First-principles data

Al<sub>5</sub>P<sub>2</sub>As<sub>3</sub>(010) (Cm, no. 8), 5.9 Å thin film / revPBE+D3(BJ) / ionization energy: 5.37 eV
β-sodium aluminum dioxide(010), 3.5 Å thin film / GGA-PBE / ionization energy: 5.32 eV
InAlO<sub>3</sub>(11-20) (R3c, no. 161), 5.2 Å thin film / GGA-PBEsol / ionization energy: 6.48 eV
aluminium trichloride, free-standing 2D crystal / LDA / ionization energy: 8.13 eV
Ga<sub>2</sub>Al<sub>2</sub>P<sub>3</sub>As(11-20) (R3m, no. 160), 7.9 Å thin film / GGA-PBE / ionization energy: 5.46 eV
MgZnSSe(11-20) (P3m1, no. 156), 4.0 Å thin film / HSE06@PBE / ionization energy: 7.03 eV
molybdic anhydride, substitutional P on the O site (site 1 of 3) in a sheet, with 8.33% phosphorus / LDA (remark: doubtful) / ionization energy: 7.58 eV
MgCu2O3 (Pmmn), (100) surface, 4.0 Å film / GGA-PBEsol / ionization energy: 5.29 eV
CsCNS(100) (Pnma, no. 62), 4.0 Å thin film / rev-vdW-DF2 / ionization energy: 5.67 eV
HgZnS<sub>2</sub>(11-20) (P3m1, no. 156), 5.9 Å thin film / GGA-PBEsol / ionization energy: 5.99 eV
InGaAsSb(11-20) (R3m, no. 160), 8.6 Å thin film / GGA-PBEsol / ionization energy: 4.76 eV
zinc-blende gallium monophosphide(110) (F-43m, no. 216), 7.8 Å thin film / r²SCAN / ionization energy: 5.66 eV; vs measured: ionisation energy = 5.95 eV ((110) face)
Cd<sub>3</sub>Zn<sub>2</sub>Se<sub>4</sub>Te(010) (Cm, no. 8), 4.3 Å thin film / GGA-PBE / ionization energy: 5.69 eV
barium hydride chloride(100) (P4/nmm, no. 129), 4.4 Å thin film / rSCAN / ionization energy: 5.94 eV
Pb<sub>2</sub>SSe(110) (P2/m, no. 10), 7.4 Å thin film / LDA / ionization energy: 5.07 eV
copper indium selenide(11-20) (R3m, no. 160), 8.2 Å thin film / LDA / ionization energy: 5.07 eV; vs measured: CuInSe2 (I-42d): ionisation energy = 5.65 eV (single crystal, (011) face, photoelectron spectroscopy)
orthorhombic tridymite (silicon(IV) oxide) (C222<sub>1</sub>, no. 20), (110)-oriented surface, 4.4 Å thin film / PBE+D3 / ionization energy: 8.39 eV; vs measured: SiO2 (amorphous): ionisation energy = 9.4 eV
magnesium metagermanate ilmenite(11-20), 9.9 Å thin film / GGA-PBEsol / ionization energy: 6.95 eV
GeSiO4 (P21), (001) surface, 7.0 Å film / PBE0@PBE / ionization energy: 9.90 eV
indium monoarsenide, thin film exposing the (110) face, ~9 Å thick, outermost As replaced by N / r2SCAN+D4 / ionization energy: 4.93 eV
ZnSiS<sub>3</sub>(010) (Cc, no. 9), 11.1 Å thin film / GGA-PBE / ionization energy: 6.01 eV
boron monophosphide (P6<sub>3</sub>/mmc, no. 194), free-standing 2D crystal, 2 layers thick / rev-vdW-DF2 / ionization energy: 5.34 eV
MgC2 (I4/mmm), (001) surface, 8.4 Å film / HSE06@PBE / ionization energy: 7.69 eV
WMoTe<sub>4</sub> (Cm, no. 8), free-standing 2D crystal, 2 layers thick / PBE+D3(BJ) (remark: doubtful) / ionization energy: 4.70 eV
P, Si substituting for P in a sheet, 1 in 32 / LDA / ionization energy: 5.79 eV
trimagnesium diphosphide(111) (Pn-3m, no. 224), 10.4 Å thin film / r²SCAN / ionization energy: 4.29 eV
gallium orthoniobate(010) (Cmmm, no. 65), 6.7 Å thin film / GGA-PBE / ionization energy: 7.23 eV
diamond cubic Si (Fd-3m), (111) surface, 9.4 Å film, hydrogen-capped / HSEsol / ionization energy: 5.23 eV
3C-SiC (F-43m), (110) surface, 12.4 Å film, hydrogen-capped / r²SCAN / ionization energy: 5.27 eV
BN (P-6m2), sheet, 5 layers / GGA-PBE / ionization energy: 5.74 eV
Al2NP (P3m1), (11-20) surface, 6.9 Å film / rSCAN / ionization energy: 5.55 eV
Ba2OS (P3m1), (11-20) surface, 6.9 Å film / HSE06@PBE / ionization energy: 4.55 eV